Calculations on rutile tin dioxide [P42/mnm, no. 136] (+4.5% equibiaxial strain in (001)) with GGA-PBEsol (remark: doubtful) yield a calculated smallest direct gap of 0.573 eV. Measurements on unstrained SnO2 (tetragonal, P42/mnm) find a band gap of 3.6 eV. With HSE06@PBE, we obtain for monoclinic zirconia [P21/c, no. 14] (pressurized to 3 GPa) a calculated smallest direct gap of 5.726 eV. When ZrO2 (monoclinic, P21/c) at ambient pressure is measured, the smallest direct gap is 5.3 eV (electron energy loss spectroscopy). With r²SCAN, we obtain for zinc oxide (ZnO) (+1.2% equibiaxial strain in (0001)) a calculated smallest direct gap of 1.234 eV. Experiment gives unstrained ZnO (P63mc) a band gap of 3.2 eV (300 K). With HSE06@PBE, we obtain for boron nitride (BN) [F-43m, no. 216] (-2% equibiaxial strain in (110)) a calculated smallest direct gap of 10.40 eV. When BN (hexagonal (h-BN), P63/mmc) is measured, the smallest direct gap is 6.45 eV (film, doped, 300 K, photocurrent excitation spectroscopy). With GGA-PBEsol, we obtain for SnSiO4 [I41/a, no. 88] a calculated smallest direct gap of 2.089 eV. Calculations on zinc-blende ZnSe [F-43m] with r²SCAN yield a calculated smallest direct gap of 1.955 eV. Measurements on ZnSe (F-43m) find a band gap of 2.69 eV (direct). Calculations on cubic calcium fluoride with HSE06@PBE yield a calculated smallest direct gap of 9.790 eV. Experiment gives CaF2 (Fm-3m) a smallest direct gap of 12.1 eV (far-UV reflectance). Calculations on gallium antimonide (GaSb) with LAK yield a calculated smallest direct gap of 0.178 eV. In experiments on GaSb (F-43m), the band gap is 0.75 eV (zincblende, 300 K, direct). With SCAN, we obtain for BAlN2 [P-4m2] a calculated smallest direct gap of 3.589 eV. Calculations on Ga3AlP4 (gallium aluminum phosphide) [I-42m, no. 121] with GGA-PBEsol yield a calculated smallest direct gap of 1.505 eV. Calculations on Rb2PtS2 [Immm] with HSE06@PBE yield a calculated smallest direct gap of 3.009 eV. Calculations on lead cyanamide (PbCN2) [R-3m, no. 166] with PBE0@PBE yield a calculated smallest direct gap of 3.683 eV. Calculations on rhombohedral LaAlO3 [R-3c] with HSE06@PBE yield a calculated smallest direct gap of 5.992 eV. Measurements on it find a band gap of 5.6 eV (single crystal, optical measurement). With HSEsol, we obtain for MgGeN2 [P3m1] a calculated smallest direct gap of 1.430 eV. Measurements on MgGeN2 (Pna21) find a band gap of 4.28 eV (film, optical transmittance). Calculations on platinum(II) sulfide (PtS) [P42/mmc, no. 131] (uniaxial [001] strain of +3%) with GW (G0W0@PBE) yield a calculated smallest direct gap of 0.977 eV. As measured, unstrained PtS (tetragonal, B17, P42/mmc) has an optical gap of 0.8 eV (polycrystal). With HSE06, we obtain for YGaN2 (yttrium gallium nitride) [P-4m2, no. 115] (pressurized to 5 GPa) a calculated smallest direct gap of 2.956 eV.